Q: What does DFT-HSE06 give for SrBF5 in Amm2, No. 38?
A: The V/N is 12.7 A^3/atom.

Q: What does optB88-vdW give for W2Sn2Te3S5 in P1 (remark: doubtful: the cells may differ in a second way, such as a distortion that only some of them made, so their differences needn't come from the stated change)?
A: The V/N is 25.8 A^3/atom.

Q: What does EAM (force field) give for ordered Mo0.75W0.25 in Fm-3m, No. 225?
A: The V/N is 15.8 A^3/atom.

Q: What does PET-OMAD-S (machine-learned potential) give for TlSe-type KInS2 in I4/mcm?
A: The V/N is 24.8 A^3/atom.
In experiments on KInS2 (C2/c), the volume is 27.91 Å³/atom (diffraction).

Q: What does r²SCAN+D3(BJ) give for SrBi2O4 in R-3m?
A: The V/N is 19.2 A^3/atom.

Q: What does PET-MAD-S 1.6 (machine-learned potential) give for Sr2Cu2SiGe3 in Pm, No. 6?
A: The V/N is 20.3 A^3/atom.

Q: What does DFT-PBEsol give for SrPtZn in P-62m?
A: The V/N is 21.2 A^3/atom.

Task: estimate the DFT-r2SCAN result for NbGe in P213, No. 198.
Answer: V/N 16.9 A^3/atom

Task: estimate the PET-OMat-S (machine-learned potential) result for Pd6SnSb2 in P-62m, No. 189.
Answer: V/N 17.6 A^3/atom

Task: estimate the DFT-r2SCAN result for Pd2AsTe in P21/c.
Answer: V/N 19.7 A^3/atom

Q: What does MACE-MPA-0 (machine-learned potential) give for Mg3TiCo2Rh2 in P-4m2, No. 115?
A: The V/N is 14.4 A^3/atom.

Q: What does DFT-r2SCAN give for Ga4Al2PBi5 in R3, No. 146?
A: The V/N is 29.7 A^3/atom.

Q: What does DFT-PBEsol give for NaAg2Tl3S6 in C2/m?
A: The V/N is 20.5 A^3/atom.

Q: What does SevenNet-0+D3(BJ) (machine-learned potential) give for Ti2Pd2InBi in I-42d, No. 122?
A: The V/N is 20.1 A^3/atom.

Task: estimate the AM05 result for Hg3SeTe2 in Cm, No. 8.
Answer: V/N 33.2 A^3/atom

Task: estimate the DFT-r2SCAN result for MgLu2TiO6 in R-3, No. 148.
Answer: V/N 11.4 A^3/atom

Q: What does DFT-PBEsol give for Ga3InAs3Sb in Cm, No. 8?
A: The V/N is 25.5 A^3/atom.

Q: What does DFT-r2SCAN give for ordered Ta0.5Nb0.5Pd2 in Cmmm, No. 65?
A: The V/N is 15.8 A^3/atom.

Q: What does PET-OMAD-S (machine-learned potential) give for PdCu2Au2 in C2/m, No. 12?
A: The V/N is 14.3 A^3/atom.

Task: estimate the DFT-r2SCAN result for Si8C2Sn5Ge in I-42m.
Answer: V/N 21.6 A^3/atom

Task: estimate the DFT-r2SCAN result for Ca2AgAuAs2 in P-6m2, No. 187.
Answer: V/N 22.4 A^3/atom

Task: estimate the PET-OMat-S (machine-learned potential) result for V4W in R-3m.
Answer: V/N 14.0 A^3/atom

Q: What does DFT-PBEsol give for Mg6NiO8 in Fm-3m, No. 225?
A: The V/N is 9.7 A^3/atom.

Q: What does DFT-r2SCAN give for SrCaCdP2 in Cmc21, No. 36?
A: The V/N is 25.1 A^3/atom.